How well do first-principles methods describe 6H-CsMnF3?

### Néel temperature
| source | value | notes |
|---|---|---|
| r2SCAN+U | 42 K | calculated |
| experiment | 53.5 K | - |
| experiment | 52.328 K | AFMR and EPR |
| experiment | 53.6 K | - |
| experiment | 53.06 K | heat capacity |